Compound  Space group  Functional  Remark  Calculated band gap [eV]  observed
MgHgNiF₆  P3̄1c  HSE06  -  3.98  -
SrIn2SnO6  R3  r²SCAN  -  2.06  -
EuIr₂Si₂  I4/mmm  HSE06  -  0.00  band gap = 0 eV (a metal, no gap)
CuAsSe₂  Cm  HSE06  -  0.17  -
YRu₂SiP  I4mm  HSE06  -  0.00  -
C₂H₇NS  Cc  HSE06  -  4.86  -
Li₂BaGeSe₂S₂  C2  HSE06  -  2.66  -
Pb₂ZrTiO₆  P4mm  GW (G0W0 from r²SCAN)  -  3.77  -
C₁₀H₆O₆  C2/c  HSE06  -  3.22  -
Ag2BiSbSe4  Imma  HSE06  -  0.66  -
RbCuRhCl6  C2  r²SCAN+rVV10  -  0.62  -
AgZn₂GaS₄  I4̄2m  HSE06  -  2.72  -
La₃CoSi₃  C2/m  HSE06  -  0.00  -
Rb₂MnBr₅  I4mm  HSE06  -  1.19  -
K₃Mn₂GeCl₉  P3̄m1  HSE06  -  3.78  -
NaLiSr₂H₆  Fm3̄m  r²SCAN  -  2.33  -
Tl4Pm3ErS8  R-3m  r²SCAN+rVV10  4f levels left out  1.67  -
NaBa3Sm3Si6O20  Ama2  r²SCAN  4f levels left out  5.30  -
Pt3CrTe8  C2/m  HSE06  -  0.00  -
KAcTiS₄  P2₁/m  HSE06  -  3.14  -
TlAuSe  Imma  HSE06  -  0.00  -
Cs₂GeSe₄  C2/m  HSE06  -  2.58  -
Sr2BiFeO5  Cmc21  HSE06  -  3.42  -
PaFeH5  Immm  HSE06  -  0.50  -
Rb₂IClF₆  P1  r²SCAN  -  3.86  -
Ba2BiO4  P1  GW (G0W0 from HSE06)  -  0.93  -
fluorite-type AmO₂  -  r²SCAN  -  0.00  -
Pd₃Au₂In₈  Cmmm  r²SCAN  -  0.00  -
Fe₅Ni₇  C2/m  r²SCAN  -  0.00  -
La₃FeO₇  Cmcm  HSE06  -  0.27  -
SrNiOsO₆  P312  r²SCAN+U  -  0.42  -
SiH₄Te  Amm2  HSE06  -  3.26  -